DFT results

In2AlAs3 (P3m1) was studied in LDA, where its lowest optical phonon frequency at Γ (imaginary shown as negative) equals 40.33 cm^-1.

Within MACE-MPA-0 (machine-learned potential), AlIn3SbAs3 (R3m) is found to have a V/N of 30 Å^3/atom.

Within vdW-DF2, TaNb2WO8 (P-1) ([010] axis strained uniaxially by -3%) is found to have a density of electronic states g(E) within roughly 0.4 eV on either side of the Fermi level of 0.411 states/eV per atom.

LaPdBiSb (P4/nmm) was studied in PBE, where its D_calc equals 8.837 g cm⁻³, its average nearest-neighbour interatomic distance equals 3.017 angstrom, its unit-cell edge length a equals 4.624 angstrom, its lattice parameter c equals 10.13 angstrom and its ⟨d⟩ from the Pd site to its 12 NNs equals 3.109 angstrom.

ZnPbPSb (Pmm2) was studied in PET-OMat-S (machine-learned potential), where its Voigt–Reuss–Hill shear modulus equals 20.26 GPa, its Young's modulus (Voigt–Reuss–Hill average) equals 52.85 GPa, its Hill-averaged Poisson ratio equals 0.304, its longitudinal wave velocity of the polycrystalline aggregate equals 3.452 km s⁻¹, its aggregate shear-wave velocity VS equals 1.831 km s⁻¹ and its Debye temperature ΘD from the average sound velocity equals 197.8 K.

Within r²SCAN, SnSi4C2Ge3 (Cm) (-2% (001) biaxial strain) is found to have a largest Si–ligand distance in the first coordination shell of 2.046 angstrom and an out-of-plane strain normal to (001) of 1.193 %.

A sheet of Ge2SeTe (+2% uniaxial strain in its plane, at right angles to a shortest lattice vector) was studied in LDA+SOC, where its effective mass of electrons equals 0.62 mₑ.

Within GLLB-SC, KPbCO3F (P-6m2) is found to have a theoretical min. direct gap of 6.346 eV.

Ni (Im-3m) was studied in LDA, where its V/N equals 10 Å^3/atom. Experiment gives Ni (Fm-3m) a volume of 10.94 Å³/atom (diffraction).

A two-dimensional structure of TaTe2 was studied in LDA, where its density of electronic states g(E) within roughly 0.2 eV on either side of the Fermi level equals 0.687 states/eV per atom.

Within HSEsol, tausonite (SrTiO3) is found to have a theoretical min. direct gap of 3.582 eV. Experimentally, SrTiO3 (Pm-3m) has a smallest direct gap of 3.75 eV (cubic perovskite).

TiBiRu2O6 (R3) (+2% (11-20) biaxial strain) was studied in PBEsol, where its lattice parameter c equals 15.45 angstrom, its D_calc equals 7.923 g cm⁻³, its average nearest-neighbour interatomic distance equals 2.006 angstrom, its smallest first-neighbour distance of bismuth equals 2.193 angstrom, its largest Bi–ligand distance in the first coordination shell equals 2.270 angstrom and its out-of-plane strain normal to (11-20) equals -3.063 %.

Within PET-OMat-S (machine-learned potential), MnPt2Co (P3m1) (remark: not the ground state) is found to have a lowest optical phonon frequency at Γ (imaginary shown as negative) of 42.14 cm^-1.

Within revPBE, SrFI (P6_3/mmc) is found to have a bulk modulus of 33 GPa.

BaSrSnZrO6 (Pmmm) was studied in r²SCAN, where its effective mass of electrons equals 0.40 mₑ.

Within SevenNet-0 (machine-learned potential), PtPdGe2 (Pmn2_1) ([100] axis strained uniaxially by +2%) is found to have a V/N of 17 Å^3/atom.

Within PBE+D3(BJ), Ga2Se2Te (R-3m) is found to have a density of electronic states g(E) within roughly 0.2 eV on either side of the Fermi level of 0.293 states/eV per atom.

Within LDA, InHF2 (P4/mmm) is found to have a formation energy of -1.7 eV/atom.

Within MS2, CdTe (P6_222) is found to have a theoretical min. direct gap of 0.520 eV. When CdTe (F-43m) is measured, the band gap is 1.56 eV (bulk).

Within revTPSS, AgBiO2 (R-3m) is found to have a V/N of 18 Å^3/atom.

WSSe (Cm) was studied in vdW-DF-cx, where its V/N equals 19 Å^3/atom.

Within PBEsol, SiSn (C2/c) is found to have a V/N of 24 Å^3/atom.

Within r²SCAN, 4H-ZnS (P6_3mc) (P63mc symmetry prior to optimization) is found to have a theoretical bandgap energy of 2.8 eV. In the lab, ZnS (P63mc) shows a band gap of 3.85 eV (4H).

Within PBEsol, a sheet of SnSb2Te4 is found to have an in-plane ⟨Y2D⟩ of 77.99 N/m.

Within HSE06, Pb3Zr2O7 (I4/mmm) is found to have a theoretical bandgap energy of 3.1 eV.

SnSi3C4 (Cm) was studied in PBEsol, where its lowest optical phonon frequency at Γ (imaginary shown as negative) equals 151.9 cm^-1.

Within PBEsol, TaNb5N6 (C2/m) (-2% (001) biaxial strain) (remark: doubtful) is found to have an energy difference ΔE with respect to the unstrained lattice of 19.86 meV atom⁻¹.

Rb4Cl3Br (Pmmm) was studied in MACE-MPA-0 (machine-learned potential), where its formation energy equals -1.9 eV/atom.

GeSnO4 (Cmmm) (-3% uniaxial strain along [010]) was studied in LDA (VWN), where its theoretical min. direct gap equals 1.030 eV.

MnP-type PtGe (Pnma) (+2% uniaxial strain along [010]) was studied in PET-OMAD-S (machine-learned potential), where its V/N equals 16 Å^3/atom. Measurements on unstrained PtGe (Pnma) find a volume of 16.14 Å³/atom (diffraction).

Ti4Ga3Al (Pmmm) was studied in rev-vdW-DF2, where its density of electronic states g(E) within roughly 0.2 eV on either side of the Fermi level equals 0.760 states/eV per atom.

ScGaN2 (R-3m) was studied in PBEsol, where its D_calc equals 5.763 g cm⁻³, its average nearest-neighbour interatomic distance equals 2.163 angstrom, its unit-cell edge length a equals 3.090 angstrom, its lattice parameter c equals 29.84 angstrom and its ⟨d⟩ from the Ga site to its 6 NNs equals 2.147 angstrom.